Computed values

DFT (r2SCAN) run on MgSnTi2 (space group P4/mmm) finished: unit cell dimension a = 4.146 Å, lattice parameter c = 4.337 Å
DFT (r2SCAN) run on Ga4Pd8Y (space group C2/m), Sn-for-Ga substitution, substitution level 1/8 finished: unit cell dimension a = 10.30 Å, unit cell dimension b = 8.823 Å, lattice parameter c = 5.368 Å, average bond length at the dopant site (10 nearest neighbors) = 2.712 Å, relative change in volume per atom = 2.044 %
DFT (r2SCAN) run on hexagonal GeMn3 (space group P6_3/mmc), Ni-for-Ge substitution, substitution level 1/6 finished: unit cell dimension a = 5.398 Å, lattice parameter c = 4.318 Å, average bond length at the dopant site (12 nearest neighbors) = 2.689 Å, relative change in volume per atom = -3.028 %
DFT (r2SCAN) run on FeNi4Pt (space group P2/m) finished: unit cell dimension a = 3.612 Å, unit cell dimension b = 3.634 Å, lattice parameter c = 5.639 Å, D_calc = 11.51 g/cc, average nearest-neighbor distance = 2.500 Å, avg. distance from Fe to its 12 NNs = 2.568 Å
DFT (r2SCAN) run on wolframite-type MoNiO4 (space group P2/c), Hf-for-Mo substitution, substitution level 1/4 (remark: not the ground state) finished: unit cell dimension a = 4.540 Å, unit cell dimension b = 5.566 Å, lattice parameter c = 4.937 Å, average bond length at the dopant site (6 nearest neighbors) = 2.080 Å, relative change in volume per atom = -0.890 %
DFT (r2SCAN) run on In2Sc9Zr (space group P4/mmm), Hf-for-Sc substitution (site 1 of 4), substitution level 1/18 finished: unit cell dimension a = 4.516 Å, lattice parameter c = 13.81 Å, average bond length at the dopant site (12 nearest neighbors) = 3.201 Å, relative change in volume per atom = -0.437 %
DFT (r2SCAN) run on NiAs-type AuSn, Si-for-Au substitution, substitution level 1/16 finished: unit cell dimension a = 4.377 Å, lattice parameter c = 5.543 Å, average bond length at the dopant site (8 nearest neighbors) = 2.827 Å, relative change in volume per atom = -0.049 %
r2SCAN+D3(BJ) run on ordered W0.5Mo0.5S2 (space group P-6m2) finished: unit cell dimension a = 3.168 Å, lattice parameter c = 12.38 Å
DFT (r2SCAN) run on IrMg2Si2 (space group P4/mbm) finished: unit cell dimension a = 6.216 Å, lattice parameter c = 4.162 Å, D_calc = 6.133 g/cc, average nearest-neighbor distance = 2.488 Å, minimum interatomic distance = 2.345 Å
DFT (r2SCAN) run on Ba3NiO4 (space group R-3c), B substituting for Ni, 1 in 4 finished: unit cell dimension a = 7.794 Å, lattice parameter c = 16.62 Å, average bond length at the dopant site (3 nearest neighbors) = 1.395 Å, relative change in volume per atom = -1.169 %
DFT (r2SCAN) run on Cu2HgSnS4 (space group I-42m), Ni substituting for Cu, 1 in 8 finished: unit cell dimension a = 5.580 Å, lattice parameter c = 10.93 Å, average bond length at the dopant site (4 nearest neighbors) = 2.247 Å, relative change in volume per atom = -0.256 %
DFT (r2SCAN) run on Ta2Se3 (space group P21/m) finished: unit cell dimension a = 6.608 Å, unit cell dimension b = 3.425 Å, lattice parameter c = 9.277 Å, D_calc = 9.780 g/cc, average nearest-neighbor distance = 2.574 Å, β (conventional cell) = 104.4 deg; vs experiment: a = 6.495, b = 3.408, c = 9.206 Å (cell quoted from ICSD 42982, on the paper's own axes), density = 10.04 g/cm³ (Mo2S3 type, X-ray density, X-ray diffraction)